Computed values

compound & symmetry & case & experimental value & method & remark & result \\
\hline
layered LiCoO2 & R-3m & - & - & DFT-PBE & - & lowest zone-center optical phonon frequency (negative if imaginary) 223.7 cm^-1 \\
FeB-type MnB & Pnma & at 1.5 GPa & MnB (Pnma) at ambient pressure: volume = 8.58 Å³/atom (diffraction) & PET-OMat-S (machine-learned potential) & - & cell volume per atom 8.3 Å³/atom \\
rock-salt PbSe & Fm-3m & at 1 GPa & PbSe (Fm-3m) at ambient pressure: volume = 28.45 Å³/atom (120 K, diffraction) & vdW-DF2 & - & cell volume per atom 32.6 Å³/atom \\
rutile RuO$_{2}$ & - & +0.5% [001] uniaxial strain & unstrained RuO2 (rutile, P42/mnm): highest zone-centre phonon = 716 cm⁻¹ (single crystal, B2g, highest of Raman-active modes only, Raman scattering) & optB88-vdW & without LO-TO splitting & maximum zone-center phonon frequency (no LO-TO splitting) 698 cm^-1 \\